First-principles data

Q: What does DFT-r2SCAN give for N2 Si1 in Pa-3?
A: The compression modulus is 352 GPa.
When N2 Si1 (Pa-3) is measured, the bulk modulus is 354 GPa.

Q: What does r2SCAN+rVV10 give for Cl2 Fr2 I2 Pb1 in I4/mmm?
A: The compression modulus is 17 GPa.

Q: What does DFT-r2SCAN give for Ca4GdO(BO3)3 in Cm?
A: The compression modulus is 108 GPa.

Task: estimate the DFT-r2SCAN result for B2 Os1 Ta2 in P4/mnc.
Answer: compression modulus 322 GPa

Q: What does DFT-r2SCAN give for YNi5Si3 in Pnma?
A: The compression modulus is 178 GPa.

Q: What does DFT-r2SCAN give for BaRh2O6 in P-31m?
A: The compression modulus is 94 GPa.

Task: estimate the DFT-r2SCAN result for N1 Nb3 Ta1 in P2/m.
Answer: compression modulus 222 GPa

Q: What does DFT-r2SCAN give for Al2 Ba1 Ge2 in I4/mmm?
A: The compression modulus is 51 GPa.